Formula; Space group; Case; Functional; Remark; Result; measured
ordered BiOBr₀.₅I₀.₅; P4mm; -; PBE+D3(BJ); doubtful; hole mass (harmonic mean over directions) 0.700 m_e; -
BaPbTi₂O₆; I4mm; -; HSEsol; -; computed band gap 3.13 eV; -
InGa₂Al₃N₆; Pm; -; revTPSS; -; computed band gap 1.76 eV; -
spinel CdIn₂Se₄; Fd-3m; +2.4% uniaxial strain along [111]; PET-OMat-S (machine-learned potential); -; "energy relative to the unstrained cell 3.354 meV/atom; uniaxial stress, positive in tension 1.650 GPa"; -
zinc-blende InP; -; +2% biaxial strain in the (001) plane; SCAN; -; computed smallest direct gap 0.751 eV; unstrained InP (sphalerite, F-43m): band gap 1.35 eV (at Γ)
InGa₅As₅Sb; P3m1; -2.4% biaxial strain in the (0001) plane; r2SCAN; -; volume 23.8 Å³ per atom; -
In₂GaAs₃; I-4m2; -; PET-OMAD-S (machine-learned potential); -; energy of formation -0.22 eV per atom; -
Ba₂TiSnO₆; P4/mmm; -1.2% uniaxial strain along [001]; rigid-ion Morse (force field); -; volume 13.4 Å³ per atom; -
Sc3GaN4; P4/mmm; on the lattice of Sc3InN4; PBEsol; -; "mean distance to the nearest neighbour 2.223 Å; mean distance from the Ga site to its 6 nearest neighbours 2.243 Å"; -
WS₂; Pa-3; at 3 GPa; rev-vdW-DF2; -; "density 8.183 g/cm³; mean distance to the nearest neighbour 2.407 Å; shortest distance from W to another atom 2.407 Å"; WS2 (tungstenite, hexagonal, P63/mmc) at ambient pressure: density 7.5 g/cm³ (283 K)
Mo3IrO8; R-3; -2.4% biaxial strain in the (0001) plane, other dimensions held; LDA; -; "density of states within about 0.4 eV of the Fermi level 0.611 states/eV per atom; spin polarisation near the Fermi level 15.28 %; largest spin moment on one atom 0.853 μB"; -
Sn2SSe; R-3m; -3% biaxial strain in the (10-10) plane, other dimensions held; PBE; -; "mean distance to the nearest neighbour 2.881 Å; shortest distance from Se to its first shell of neighbours 2.947 Å; longest distance from Se to its first shell of neighbours 2.985 Å"; -
Rb₃CrH₆; I4/mmm; -; LDA+U; -; volume 15.8 Å³ per atom; -
ordered Hf₀.₂₅Zr₀.₇₅O₂; P-4m2; -; PBE; -; "mean electronic relative permittivity 5.371; long-wavelength refractive index (mean over directions) 2.317; birefringence (extraordinary less ordinary index) -0.148"; -
YInAl2O6; R32; -; PBEsol; -; "density 5.864 g/cm³; mean distance to the nearest neighbour 1.945 Å; lattice constant a 5.222 Å; lattice constant c 12.72 Å; mean distance from the In site to its 3 nearest neighbours 2.107 Å"; -
θ-Al₂O₃; -; -; rigid-ion Morse (force field); -; volume 8.9 Å³ per atom; volume 9.37 Å³/atom (diffraction)